With LDA, we obtain for orthorhombic Co1 Ir1 Ru1 Ta1 in Pmmm (remark: doubtful: it includes the strain energy of another functional's geometry) an enthalpy of formation of -0.38 eV per atom. With PBEsol, we obtain for monoclinic ordered Hf₀.₅Zr₀.₅NbN₂ in P2/m ((001) biaxial strain, ε_∥ = +1.6%, ε_⊥ = 0) a DOS within ~0.2 eV of E_F of 0.360 states/eV per atom, a strain-induced change in total energy of 11.18 meV/atom and an average in-plane normal stress (+ tensile, − compressive) of 10.21 GPa. Calculations on weberite-type Y₃TaO₇ in C222₁ (ε = +2% along [010], all other strain components zero) with CHGNet 0.3.0 (machine-learned potential) yield a strain-induced change in total energy of 3.944 meV/atom and an applied uniaxial stress (σ > 0 for tension) of 4.541 GPa. With PBE, we obtain for tetragonal Bi1 Mg2 Rb2 Sb1 in P4mm (-2% axial strain in the [001] direction) a V/N of 35.5 Å^3/atom. Calculations on beta-In2Se3 in R-3m with PBE+D3(BJ) (remark: without LO-TO splitting) yield a top zone-centre optical mode of 195 cm-1. As measured, In2Se3 (3-layer polytype, R3m) has a highest zone-centre phonon of 250 cm⁻¹ (295 K, micro-Raman). Calculations on tetragonal Al1 N2 Y1 in P4/mmm (using the YScN₂ cell parameters) with r2SCAN (remark: without LO-TO splitting) yield a top zone-centre optical mode of 546 cm-1. Calculations on AgCuS in Cmcm (-1.5% biaxial strain in the (001) plane) with revTPSS yield a calculated direct band gap of 0.259 eV. Measurements on unstrained AgCuS (room-temperature orthorhombic (beta), Cmc21) find a band gap of 0.9 eV (optical diffuse reflectance). Calculations on trigonal ordered InP₀.₂₅As₀.₇₅ in P3m1 with TPSS (remark: doubtful: it includes the strain energy of another functional's geometry) yield an enthalpy of formation of -0.19 eV per atom. Calculations on hexagonal Cd2 Th1 in P6/mmm with MACE-MPA-0 (machine-learned potential) yield an enthalpy of formation of -0.19 eV per atom. Calculations on tetragonal ordered In₀.₅Ga₀.₅P₀.₅Sb₀.₅ in I4̄m2 with SCAN yield a calculated bandgap energy of 0.00 eV. With PBE, we obtain for trigonal Al1 In1 N3 Sc1 in P3m1 an electron band mass of 0.25 m0. Calculations on monoclinic Ga3 Lu1 O6 in Cm with PBE yield a V/N of 12.7 Å^3/atom.